Computed values

Compound	Symmetry	Case	expt.	Functional	Calculated band gap [eV]
triclinic vanadium(V) oxide	P-1, No. 2	at 3 GPa	V2O5 (Pmmn) at ambient pressure: band gap 2.2 eV (indirect)	DFT-HSE06	3.4
monoclinic Mg3 O4 Zn1	C2/m, No. 12	-1.6% biaxial strain parallel to (010)	-	DFT (LDA)	3.5
monoclinic Mg2 S1 Se3 Zn2	C2, No. 5	-	-	DD-RSH-CAM	3.9
orthorhombic Pt1 Sb2 Sr1	Cmmm, No. 65	-	-	DFT-HSE06	0.0
monoclinic Mo3 S3 Se2 Te1	Cm, No. 8	-	-	SCAN0	2.1
monoclinic Al4 Nb1 Rh2 Ru4 Ti1	C2/m, No. 12	-	-	DFT-PBEsol	0.0
Ba2SnGeO6	P21	-	-	DD-RSH-CAM	6.4
rhombohedral Cu1 Sr2 Zn1	R3m, No. 160	+1.2% uniaxial strain parallel to [11-20]	-	HSEsol	0.0
rhombohedral zirconium(IV) nitride	R-3m, No. 166	-	Zr3N4 (cubic Th3P4 type, I-43d): band gap 1.6 eV (direct; spectroscopy combined with theory, soft X-ray spectroscopy)	evGW0@r2SCAN	1.6
monoclinic zirconium(IV) sulfide	C2/m, No. 12	-	ZrS2 (P-3m1): band gap 1.82 eV	DFT-HSE06	1.8
cubic Ba2 H6 Os1	Fm-3m, No. 225	-	-	WC	1.9
trigonal As1 O6 Sb1 Sr1	P312, No. 149	-	-	DFT-HSE06	5.1
orthorhombic Al2 Ga1 N3	Imm2, No. 44	at 10 GPa	Al2 Ga1 N3 (alloy, P63mc): band gap 4.87 eV (film, optical transmittance and reflectance)	DD-PBE0	5.1
ScAlN2	P4/mmm	+1.2% biaxial strain in the (001) plane	-	DFT-HSE06	1.8
monoclinic Mg1 O2 Zn1	C2/c, No. 15	-	Mg0.5Zn0.5O (alloy): band gap 4.5 eV (film, metastable solid solution)	DFT-PBEsol	2.4
NiAs-type titanium monoselenide	P63/mmc, No. 194	+1% biaxial strain parallel to (11-20)	-	DFT-HSE06	0.0
YZrB4	P6/mmm	1 + 1 superlattice	-	DFT-HSE06	0.0
tetragonal Ga1 Mg1 Ru1	I4mm, No. 107	-	-	DFT-HSE06	0.0
ottemannite tin sesquisulfide	Pnma, No. 62	-1% biaxial strain parallel to (001)	unstrained Sn2S3 (Pnma): band gap 1.14 eV (powder, optical measurement)	DD-RSH-CAM+SOC	1.3
Ba2Sr2As2O	I4/mmm	-	-	AK13	1.8
Mg5S4Se	R3m	-	-	DFT-HSE06	3.7
tetragonal Hf1 Mo2 Pt2 Ti3	I4mm, No. 107	-	-	DFT-HSE06	0.0
RuAuZn2	Fm-3m	-	-	DFT-HSE06	0.0
orthorhombic Co1 Ir1 La1 Zr2	Cmcm, No. 63	-	-	r2SCAN+rVV10	0.0
Heusler MnCo2Si	Fm-3m, No. 225	+1% biaxial strain parallel to (001)	unstrained MnCo2Si (full-Heusler, Fm-3m): band gap 0 eV (metallic, no gap)	DFT-HSE06	0.0
monoclinic Lu1 Sb1 Te1 Y1	C2/m, No. 12	-	-	DFT-HSE06	0.0
triclinic Cu2 S3 Se1 Si1	P1, No. 1	-	-	DFT-HSE06	0.0
orthorhombic Al1 Ga3 N2 Sb2	Pmm2, No. 25	-	-	DFT-HSE06	0.0
tetragonal Ge2 La2 O1 Y2	I4/mmm, No. 139	cell parameters taken from La2Y2Sn2O	-	HISS	0.0
rhombohedral Al2 Ga1 Lu2 N5	R-3m, No. 166	-	-	PBE0	2.9
BiTeF	P3m1	-0.8% uniaxial strain along [11-20]	-	r2SCAN0	2.5
tetragonal Ag2 Be1 I4	I-42m, No. 121	-	-	DFT-PBEsol	2.4